Simulation summary

We ran RPBE on Sb_P (4-fold site) in a sheet of PTaC2 (1/8 substitution) (remark: doubtful) and found that its E_vac − EF is 5.3 eV.

When a neutral Ti vacancy in TiNbRu2 (P4/mmm) (32-atom cell) is calculated with GGA-PBEsol, the electronic density of states near the Fermi level (within about 0.4 eV) is 0.582 states/eV per atom.

We ran GGA-PBEsol on CaZn2AsBi (P3m1, no. 156) and found that its electronic density of states near the Fermi level (within about 0.4 eV) is 0.106 states/eV per atom.

When a 2D sheet of SnPtS4 (P2/m, no. 10) (number of layers: 1) is calculated with LDA (remark: doubtful: it includes the strain energy of another functional's geometry), the ΔHf is -0.5 eV/atom.

When the (001) surface of beta-sodium tetrahydroborate (P42/nmc, no. 137) (d_slab = 11.6 Å) is calculated with LDA, the E_vac − E_VBM is 6.9 eV.

When LiCo2 (P63/mmc, no. 194) is calculated with r²SCAN, the electronic density of states near the Fermi level (within about 0.4 eV) is 0.671 states/eV per atom, the near-EF spin polarization is -64.08 % and the maximum local spin moment is 1.942 μB.

We ran r2SCAN+rVV10 on MnPtSb (P42/mmc, no. 131) and found that its electronic density of states near the Fermi level (within about 0.4 eV) is 0.399 states/eV per atom, its near-EF spin polarization is -13.85 % and its maximum local spin moment is 4.221 μB. Measurements on MnPtSb (half-Heusler, F-43m) find an ordered moment of 4.02 μB (for Mn, spin moment only, XMCD sum rules).

We ran LDA on a 2D sheet of ordered In0.5Ga0.5S (R3m, no. 160) (3-layer stack) (remark: doubtful) and found that its E_vac − E_VBM is 6.4 eV.

We ran LDA on a 2D sheet of MoTeSe and found that its electron effective mass m* is 0.58 m_e.

When the (100) surface of monoclinic InGaO3 (d_slab = 12.9 Å) is calculated with HSE06@PBE, the electron affinity (EA) is 4.8 eV.

When the (001) surface of rock-salt hafnium mononitride (d_slab = 11.3 Å) is calculated with r²SCAN, the E_surf is 1.6 J/m2.

When the (11-20) surface of CoCu (P-6m2, no. 187) (d_slab = 4.9 Å) is calculated with GGA-PBE (remark: doubtful: it includes the strain energy of another functional's geometry), the E_surf is 2.5 J/m2.

When Pb2SnS2Te (P3m1, no. 156) is calculated with GGA-PBE (remark: doubtful: the gap is so narrow that the bands may be inverted), the mh* (harmonic average over directions) is 0.119 m_e.

When Lu2AlGaO6 (R3) is calculated with WC, the theoretical VBM–CBM gap is 3.2 eV.

When the (010) surface of VCoSi (Pnma, no. 62) (d_slab = 3.5 Å) is calculated with r²SCAN (remark: doubtful: it includes the strain energy of another functional's geometry), the E_surf is 2.7 J/m2.

We ran SevenNet-0 (machine-learned potential) on SnPbZr6O8F12 (F-43m, no. 216) and found that its bulk modulus B0 is 145 GPa.

We ran GGA-PBE on Y_Zr in ordered Hf0.5Zr0.5C (R-3m, no. 166) (biaxially strained by +1% in the (0001) plane ({111} in cubic notation), substituted fraction 1/8) and found that its a is 3.342 Å, its lattice parameter c is 32.44 Å, its avg. dopant–NN distance (6 neighbors) is 2.429 Å and its ΔV_atom/V_atom is 0.576 %.

When a neutral O vacancy (3-fold site) in Ag2CO3 (P21/m) (36-atom cell) is calculated with r²SCAN, the theoretical largest gap near EF is 1.259 eV and the theoretical electronic gap between occupied and empty levels is 1.259 eV. In the lab, undoped Ag2CO3 (monoclinic, P21/m) shows a band gap of 2.36 eV (powder, UV-vis diffuse reflectance).

We ran GGA-PBEsol on In2Al2BAs5 (Cm, no. 8) and found that its ΔHf is -0.1 eV/atom.

We ran GGA-PBE on SrSn2Pb (P4/mmm, no. 123) and found that its bulk modulus B0 is 39 GPa.

We ran GGA-PBE on cadmium metastannate (C2/m, no. 12) (remark: doubtful) and found that its total (electronic + ionic) dielectric constant is 14.

We ran optB88-vdW on HfPtS2Te2 (Pm, no. 6) and found that its electronic density of states near the Fermi level (within about 0.4 eV) is 0.199 states/eV per atom.

We ran r2SCAN+D3(BJ) on a 2D sheet of ordered SnS1.5Se0.5 (C2/m, no. 12) (number of layers: 1) and found that its theoretical minimum vertical band gap is 1.532 eV.

When B_N (next to 3 W and 2 Zr) in ZrWN2 (P-6m2, no. 187) (1/16 substitution) is calculated with PET-OMat-S (machine-learned potential), the ΔE_sub is 1.2 eV.

When claudetite I (diarsenic trioxide) is calculated with r2SCAN+rVV10 (remark: doubtful: it includes the strain energy of another functional's geometry), the ΔHf is -1.3 eV/atom. Measurements on As2O3 (P21/c) find a formation enthalpy of -312.8 kcal/mol for As4O6 (monoclinic, 298 K).

When the (110) surface of HfWFe2 (P4/mmm, no. 123) (d_slab = 4.2 Å) is calculated with GGA-PBEsol (remark: doubtful), the E_vac − EF is 4.4 eV.

When γ-TiCu (P4/nmm, no. 129) is calculated with GGA-PBE, the a is 3.128 Å, the lattice parameter c is 5.921 Å, the crystal density is 6.388 g/cc, the mean nearest-neighbour distance is 2.609 Å and the shortest interatomic contact is 2.573 Å. In the lab, TiCu (P4/nmm) shows a = 3.118, c = 5.921 Å (θ-CuTi). In the lab, TiCu (amorphous) shows a density of 6.25 g/cm³.

When the (001) surface of rutile-type ruthenium oxide (d_slab = 6.2 Å) is calculated with GGA-PBEsol, the electronic density of states near the Fermi level (within about 0.2 eV) is 0.572 states/eV per atom.

We ran r2SCAN+D3(BJ) on a sheet of AlCl3 (C2/m) (3 layers) and found that its cleavage energy Ecl is 0.2 J/m2.

We ran r²SCAN on Hf2SiGeO8 (P-1) (remark: doubtful: it includes the strain energy of another functional's geometry) and found that its ΔHf is -3.0 eV/atom.

When Hf3Nb5C2N6 (Amm2, no. 38) is calculated with r²SCAN, the avg. distance from C to its 6 NNs is 2.208 Å.

When neutral Sb_I in antimony sulfide iodide (Pnma, no. 62) (supercell size: 24 atoms) is calculated with HSE06@PBE, the theoretical electronic gap between occupied and empty levels is 0.717 eV.